Compound	Symmetry	Case	Functional	Remark	Result	experiment
ordered In0.5Al0.5Te	I-42d, No. 122	-	evGW0@r2SCAN	-	calculated smallest direct gap 2.319 eV	-
Cs2LiCoC6N6	Fm-3m	-	r²SCAN	-	calculated smallest direct gap 4.747 eV	-
ordered Zn0.75Hg0.25S0.75Te0.125Se0.125	Imm2, No. 44	-	revPBE0	-	calculated smallest direct gap 2.398 eV	-
Na2SnBrI3	I4mm, No. 107	at 6 GPa	PBEsol+D3(BJ)	doubtful: the gap is so narrow that the bands may be crossed or inverted	calculated smallest direct gap 0.106 eV	-
Y3Ta2N5O2	I4/mmm, No. 139	-	EV93	-	calculated smallest direct gap 0.637 eV	-
Ti2Ag2ZnF14	C2/m, No. 12	-	HSE06	-	calculated smallest direct gap 1.353 eV	-
MoCl6	P-31m, No. 162	at 0.5 GPa	HSE06+D3	-	calculated smallest direct gap 1.978 eV; hole mass (harmonic mean over directions) 2.025 m_e	-
Bi2TeO6	Cmce, No. 64	at 9 GPa	DD-r2SCANH	-	calculated smallest direct gap 3.493 eV; median energy of the optical transitions 9.078 eV	-
Mg3Cd2HgSe6	P3m1, No. 156	at 2 GPa	SCAN	-	calculated smallest direct gap 1.141 eV	-
Li3TaO4	Pmn21	at 5 GPa	PBEsol	-	calculated smallest direct gap 4.010 eV	Li3TaO4 (alloy, Fm-3m) at ambient pressure: smallest direct gap 4.95 eV (diffuse reflectance)
KNa2P	Pmmn	-	r²SCAN	-	calculated smallest direct gap 0.735 eV	-
C7BrF4N	Pna2_1, No. 33	-	r2SCAN+D3(BJ)	-	calculated smallest direct gap 3.525 eV	-